Experiment gives Tb2O(SeO3)2 (P42/ncm) a volume of 13.43 Å³/atom (diffraction). DFT (r2SCAN) gives Tb2O(SeO3)2 [P42/ncm] an atomic volume of 13.3 Å³ per atom.
DFT (r2SCAN) predicts that Nb₄Fe₄Si₇ [I4/mmm] has an atomic volume of 13.2 Å³ per atom.
DFT (r2SCAN) predicts that Sr₂In₂Sn₃ [C2/m] has an atomic volume of 30.4 Å³ per atom.
r2SCAN+rVV10 predicts that Na₂ThSnSe₄ [P2/m] has an atomic volume of 27.0 Å³ per atom.
DFT (r2SCAN) gives YMgRh₄ [F4̄3m] an atomic volume of 16.8 Å³ per atom.
r2SCAN+U gives RbMnScF₆ [P312] an atomic volume of 17.9 Å³ per atom.
DFT (r2SCAN) predicts that Ca₄Ag₃Sn [R3̄m] has an atomic volume of 25.8 Å³ per atom.
r2SCAN+rVV10 predicts that HgIn2Ga2Cl6 [P-1] has an atomic volume of 28.6 Å³ per atom.